| formula | symmetry | case | measured | method | computed Eg (direct) [eV] |
|---|---|---|---|---|---|
| wurtzite SiC | - | starting from the wurtzite structure | SiC (cubic, F-43m): smallest direct gap 6.0 eV (300 K) | GFN1-xTB (tight binding) | 4.221 |
| wurtzite CdS | - | - | band gap 2.4 eV (greenockite) | GW (G₀W₀@PBE) | 2.021 |
| LiTaO3 | R-3c | - | LiTaO3 (R3c): smallest direct gap 4.9 eV (298 K) | PBE0@PBE | 5.869 |
| GaAl2N3 | Cm | Cm order with 44% unlike pairs | GaAl2N3 (alloy, P63mc): band gap 4.87 eV (film, optical transmittance and reflectance) | HSE03 | 4.230 |